Q: What does r2SCAN meta-GGA give for an I-for-S substitution (I_S) (site 2 of 4) in HgZnS2 (P2) (x_I = 16.7%)?
A: The length of lattice vector a is 7.267 Å, the unit cell dimension b is 3.918 Å, the c lattice constant is 9.415 Å, the average distance from the dopant site to its 4 nearest neighbors is 2.990 Å and the volume change per atom is 9.228 %.

Q: What does GGA-PBE give for Cd3HgS2Se2 (Pmm2)?
A: The length of lattice vector a is 4.302 Å, the unit cell dimension b is 8.601 Å and the c lattice constant is 6.083 Å.

Q: What does GGA-PBE give for PbGeCSi (R3m)?
A: The length of lattice vector a is 3.870 Å, the c lattice constant is 18.96 Å, the density ρ is 6.481 g/cc, the mean NN distance is 2.134 Å and the shortest interatomic distance is 1.881 Å.

Task: estimate the GGA-PBEsol result for a Sc-for-Hf substitution (Sc_Hf) (site 3 of 3) in Hf5Co4Ni (P4/mmm) (x_Sc = 10%).
Answer: length of lattice vector a 3.099 Å, c lattice constant 15.65 Å, average distance from the dopant site to its 8 nearest neighbors 2.701 Å and volume change per atom -0.398 %

Q: What does GGA-PBEsol give for substitutional Al (Al_Si) in Si (x_Al = 3.12%)?
A: The length of lattice vector a is 5.454 Å, the average distance from the dopant site to its 4 nearest neighbors is 2.427 Å and the volume change per atom is 0.769 %.

Q: What does GGA-PBE give for a H-for-O substitution (H_O) in Cu2OSe (P-4m2) ((001) biaxial strain ε_∥ = -1.6% (ordered-cell indexing), 25% H)?
A: The length of lattice vector a is 3.200 Å, the c lattice constant is 5.940 Å, the average distance from the dopant site to its 4 nearest neighbors is 1.834 Å and the volume change per atom is -0.462 %.

In the lab, YAl2Ge2 (P-3m1) shows a = 4.205, c = 6.699 Å (diffraction).
Q: What does GGA-PBEsol give for YAl2Ge2 (P-3m1)?
A: The length of lattice vector a is 4.225 Å and the c lattice constant is 6.562 Å.

In the lab, NiSi (Pmmn) shows a = 3.021 Å (synchrotron powder XRD, on the paper's own axes).
Task: estimate the GGA-PBE result for NiSi (Pmmn) (at a (001) biaxial strain of +0.75%).
Answer: length of lattice vector a 3.055 Å, unit cell dimension b 3.296 Å and c lattice constant 4.700 Å